DFT results

Within r²SCAN+D3(BJ), Ti2V3C4 (C2/m, monoclinic) is found to have an electronic density of states near the Fermi level (within about 0.2 eV) of 0.406 states/eV per atom.

When FeGe2 (I4/mcm) is measured, the ordered moment is 1.2 μB (tetragonal Al2Cu type, for Fe). CuAl2-type FeGe2 was studied in HSE06 hybrid DFT, where its electronic density of states near the Fermi level (within about 0.2 eV) equals 0.249 states/eV per atom, its near-EF spin polarization equals 31.80 % and its largest atomic spin magnetic moment equals 2.679 Bohr magnetons.

Y2InP (R-3m) was studied in r2SCAN meta-GGA, where its electronic density of states near the Fermi level (within about 0.2 eV) equals 0.424 states/eV per atom, its ⟨vF⟩ equals 5.681 10⁵ m/s, its intraband plasma frequency ωp (isotropic average) equals 3.925 eV, its Drude plasma frequency for light polarized in the basal plane equals 4.259 eV, its Drude plasma frequency for light polarized along c equals 3.152 eV and its ρ × λ (directional average) equals 19.80 10⁻¹⁶ Ω m².

Within r2SCAN meta-GGA, Nb2C (P-3m1) (+1.6% biaxial strain in the (10-10) plane) is found to have an electronic density of states near the Fermi level (within about 0.2 eV) of 0.333 states/eV per atom, a ⟨vF⟩ of 3.533 10⁵ m/s, an energy relative to the unstrained structure of 9.027 meV/atom and an average in-plane normal stress (+ tensile, − compressive) of 6.238 GPa.

ZrPtS3Te (P3m1, trigonal) was studied in HSE06 hybrid DFT, where its electronic density of states near the Fermi level (within about 0.2 eV) equals 0.151 states/eV per atom.

Within LAK, L10 TaIr (ε = +1.5% along [100], all other strain components zero) is found to have an electronic density of states near the Fermi level (within about 0.2 eV) of 0.728 states/eV per atom, a ⟨vF⟩ of 6.183 10⁵ m/s, an energy relative to the unstrained structure of 4.928 meV/atom and a uniaxial stress (+ tensile, − compressive) of 6.274 GPa.

Within GGA-PBEsol, TaTiSi (I4/mmm) is found to have an electronic density of states near the Fermi level (within about 0.2 eV) of 0.599 states/eV per atom, an isotropic shear modulus μ (Hill approximation) of 90.15 GPa, a Young's modulus E in the Hill approximation of 232.9 GPa, a C11 of 250.0 GPa, a C12 of 171.6 GPa and a C13 of 119.3 GPa.

VWCuPt (Pmmm) was studied in WC, where its electronic density of states near the Fermi level (within about 0.2 eV) equals 1.008 states/eV per atom and its ⟨vF⟩ equals 3.456 10⁵ m/s.

Within r2SCAN meta-GGA, Sc6Sn2N (P-3m1, trigonal) is found to have an electronic density of states near the Fermi level (within about 0.2 eV) of 1.211 states/eV per atom.

Co2Fe3 (C2/m) (+2.4% biaxial strain in the (001) plane) was studied in optB88-vdW, where its electronic density of states near the Fermi level (within about 0.2 eV) equals 0.831 states/eV per atom, its near-EF spin polarization equals -61.59 % and its largest atomic spin magnetic moment equals 2.582 Bohr magnetons.

Within GGA-PBEsol, HfSi2 (P6222, hexagonal) is found to have an electronic density of states near the Fermi level (within about 0.2 eV) of 0.353 states/eV per atom.

PtCoO2 (R-3m, rhombohedral) was studied in optB88-vdW (remark: doubtful: the average over energy may be far from the value at the Fermi level itself, and can even change the other way), where its electronic density of states near the Fermi level (within about 0.2 eV) equals 0.204 states/eV per atom.

MgYIr2Ga2 (P-3m1, trigonal) (+2% (0001) biaxial strain, out-of-plane dimension fixed) was studied in SCAN+rVV10, where its electronic density of states near the Fermi level (within about 0.2 eV) equals 0.331 states/eV per atom, its energy relative to the unstrained structure equals 13.35 meV/atom and its average in-plane normal stress (+ tensile, − compressive) equals 6.769 GPa.

Within r2SCAN meta-GGA, Sn2PbSi (I-42d) (+2% uniaxial strain along [110]) is found to have an electronic density of states near the Fermi level (within about 0.2 eV) of 0.051 states/eV per atom, an energy relative to the unstrained structure of 2.645 meV/atom and a uniaxial stress (+ tensile, − compressive) of 1.301 GPa.

Sc3Co2Ga (P4/mmm) (-2.4% uniaxial strain along [001]) was studied in DFT-LDA, where its electronic density of states near the Fermi level (within about 0.2 eV) equals 0.622 states/eV per atom, its near-EF spin polarization equals 8.87 % and its largest atomic spin magnetic moment equals 0.362 Bohr magnetons.

NbRuIrCo (Pmmm, orthorhombic) was studied in SCAN, where its electronic density of states near the Fermi level (within about 0.2 eV) equals 0.760 states/eV per atom and its ⟨vF⟩ equals 4.214 10⁵ m/s.